DFT results

LaCuTe2 (R-3m) was studied in DD-r2SCANH with spin-orbit coupling, where its calculated bandgap equals 2.4 eV.

Within HSE06+D3, GaAsSe3 (Cmc21) is found to have a calculated bandgap of 0.8 eV.

LiGaTeS (Pna21) was studied in HSE06, where its calculated bandgap equals 3.2 eV.

orthorhombic Ta<sub>3</sub>O<sub>7</sub>F (Cmm2) was studied in HSE06, where its calculated bandgap equals 3.9 eV.

Within r2SCAN, trigonal ordered Mg<sub>0.2</sub>Zn<sub>0.8</sub>Te (P3m1) is found to have a calculated bandgap of 1.8 eV.

Within HSE06, trigonal ordered MoTe<sub>0.5</sub>Se<sub>1.5</sub> (P3m1) is found to have a calculated bandgap of 1.1 eV. As measured, MoTe0.5Se1.5 (alloy, P63/mmc) has an optical gap of 1.42 eV (1 layer, photoluminescence peak).

Ag2InAlO4 (P-3m1) was studied in HSE06, where its calculated bandgap equals 2.1 eV.

Within HSE06, orthorhombic Ba<sub>3</sub>ZnO<sub>4</sub> (Pnma) is found to have a calculated bandgap of 4.4 eV.

Within HSE06, orthorhombic Ca<sub>5</sub>VN<sub>5</sub> (Pbcm) is found to have a calculated bandgap of 2.8 eV.

Cs2NaAsBr6 (Fm-3m) was studied in HSE06, where its calculated bandgap equals 3.2 eV.

orthorhombic NiCuAl (Cmcm) was studied in r2SCAN, where its calculated bandgap equals 0.0 eV.

PbIn2O5 (Cmcm) was studied in HSE06, where its calculated bandgap equals 1.6 eV.